First-principles data

compound, symmetry, theory, volume [Å³/atom], lab value
AuTe2Br, "Cmcm, #63", r²SCAN+rVV10, 28.8, -
Pd4Sc5Li4, "I4/mmm, #139", PBE, 19.2, -
LiBe2BO3F2, "R32, #155", r2SCAN, 9.3, -
V3Fe2Li3O8, "C2/m, #12", r²SCAN+U, 9.2, -
NiNb4B4, "Immm, #71", PBE, 11.4, -
Ga2CaO4, "Fd-3m, #227", r²SCAN+rVV10, 11.6, Ga2CaO4 (P21/c): volume 13.29 Å³/atom (diffraction)
V2CuNaO6, "I222, #23", r2SCAN, 9.9, -
La5TlSe8, "I-4, #82", r²SCAN+rVV10, 27.1, -
SrNiSi2, Cmcm, PBE, 18.5, -
Al2BaTe4, "Cccm, #66", PBE, 36.6, Al2BaTe4 (P4/nbm): volume 34.77 Å³/atom (diffraction)
TaScBa2S6, "P-3m1, #164", r²SCAN+rVV10, 24.3, -
YCBr, C2/m, r²SCAN+rVV10, 21.4, -
CsGeBr3, Ama2, r²SCAN+rVV10, 37.6, -
Sb2O3, Iba2, r2SCAN, 17.4, Sb2O3 (Fd-3m): volume 17.17 Å³/atom (diffraction)
MnMg2H7, "P42, #77", r2SCAN, 7.3, -
Ta2Si4C7, P-3m1, PBE, 10.9, -
KOCN, "Ima2, #46", PBE, 17.1, -
TlSbP2Se6, R3, vdW-DF-cx, 27.1, -
Na3ScO2(N3)2, C2/m, r2SCAN, 12.1, -
RuCuO2, "R-3m, #166", r2SCAN, 11.2, -
ReRuO4, "I41md, #109", PBEsol, 10.5, -
SnThI, "P4/nmm, #129", r2SCAN, 32.6, -
Cu2Ni3SrSi3, "Cmcm, #63", r2SCAN, 14.4, -
FeY3C2, "Pmmm, #47", r2SCAN, 18.6, -